Crystal & Symmetry & Case & Functional & Calculated lowest direct bandgap [eV] & observed \\
\hline
PbZrSe$_{3}$ (lead zirconium selenide) & P4mm & same cell size and shape as PbZrS$_{3}$ & HSE06@PBE & 1.200 & - \\
ordered Mg$_{0.5}$Cd$_{0.5}$Cl$_{2}$ & - & 2D form, +0.75% equibiaxial in-plane strain & DFT-PBEsol & 4.306 & - \\
Ga$_{3}$PAs$_{2}$ & P3m1 & P3m1 configuration, 17% heteroatomic pairs & DFT (LDA) & 0.617 & - \\
B1 NaI & - & at a pressure of 1 GPa & GW (G0W0@PBE) & 5.705 & NaI (Fm-3m) at ambient pressure: band gap 5.89 eV \\
Bi$_{4}$OSe$_{4}$Te & Cm & - & r2SCAN+rVV10 & 0.395 & - \\
ScTlS2 & P63/mmc & - & DFT-HSE06 & 2.683 & - \\
ordered Mg$_{0.5}$Zn$_{0.5}$O & Pm & (010) plane strained biaxially by +1% & HSE06@PBE & 3.475 & Mg0.5Zn0.5O (alloy, P63mc): band gap 4.5 eV (film) \\
BAl5P6 & Cm & - & rSCAN & 1.458 & - \\